Compound; Symmetry; Method; Bulk modulus B0 [GPa]; experiment
zirconium telluride Zr2Te; Pnma; DFT-r2SCAN; 111; -
NbPt6Al intermetallic; P4/mmm; DFT-r2SCAN; 256; -
Y3RhIr2In3 intermetallic; P-62m; DFT-r2SCAN; 115; -
Y4GaCSb; Cmcm; DFT-r2SCAN; 73; -
Au2TiAl intermetallic; Fm-3m; DFT-r2SCAN; 156; -
HfSeS; P2_1/m; r²SCAN+rVV10; 36; -
SrSn5Te6; C2/m; r²SCAN+rVV10; 44; -
strontium titanium oxide SrTiO3; R-3; DFT-r2SCAN; 129; SrTiO3 (cubic perovskite, Pm-3m): bulk modulus 173.3 GPa
Ta4Nb4Ru intermetallic; I4/mmm; DFT-r2SCAN; 204; -
rocksalt YS; Fm-3m; DFT-r2SCAN; 100; bulk modulus 96.9 GPa (single crystal, sound velocity at 30 MHz)
Ni7UO2(BO4)2(BO3)2; Pnnm; r²SCAN+U; 179; -
Ti8Al4C3O; P-3m1; DFT-r2SCAN; 151; -